Calculated properties

Ca2Cd2ZrSi3O12 [#142] / hybrid DFT (HSE06) / calculated minimum direct band gap 4.20 eV
NbNi2Te3 [#11] / r2SCAN+rVV10 / shear modulus G 20 GPa / Young modulus 51 GPa
Au3GaAl8 [#221] / DFT (r2SCAN) / density 6.72 g cm⁻³ / decomposition energy (negative if stable) 0 meV/atom / energy of cohesion 3.85 eV atom⁻¹ / total density of states (TDOS) at EF 0.24 per eV per atom
YGa3 [#194] / DFT (r2SCAN) / bulk elastic modulus 78 GPa
NaLiF2 [Pnma] / DFT (r2SCAN) / calculated band gap 7.52 eV
indium vanadate (InVO4) [#63] / r2SCANh / calculated minimum direct band gap 4.55 eV / density 4.73 g cm⁻³ / decomposition energy (negative if stable) -46 meV/atom [observed: InVO4 (phase not stated): density = 4.61 g/cm³ (crystalline phase)]
Ag2MgCl4 [#227] / hybrid DFT (HSE06) / calculated band gap 3.93 eV
tantalum ditelluride (TaTe2) [#62] / r2SCAN+D4 / cell volume per atom 27.0 Å3/atom [observed: TaTe2 (C2/m): volume = 26.32 Å³/atom (diffraction)]